Simulation summary

compound, symmetry, method, V/N [Å3/atom], lab value
ordered Sn₀.₂₅Si₀.₅Ge₀.₂₅O₂, P1, r²SCAN, 15.2, -
Al₂AsB₂P₃, Amm2, GGA-PBEsol, 16.3, -
CaF₂I₂Sn, P4mm, rev-vdW-DF2, 24.8, -
CHfMoN, P3m1, MACE-MPA-0 (machine-learned potential), 11.3, -
Sn5S7Se3, Cm, PBE+D3(BJ), 23.5, -
ordered In₀.₂₅Al₀.₇₅N, P3m1, GGA-PBEsol, 11.6, -
NbWMoSi6, Fmm2, GGA-PBEsol, 13.7, -
Li4Cl3Br, R-3m, GGA-PBEsol, 17.4, -
zircon-type thorium germanate, -, GGA-PBEsol, 14.3, volume = 14.24 Å³/atom (diffraction)
SnSb, Immm, GGA-PBE, 29.6, SnSb (Fm-3m): volume = 28.79 Å³/atom (diffraction)
In5GaSbAs5, Cm, AM05, 28.9, -
BrCl₅Cs₂PbSn, P4/mmm, GGA-PBEsol, 35.2, -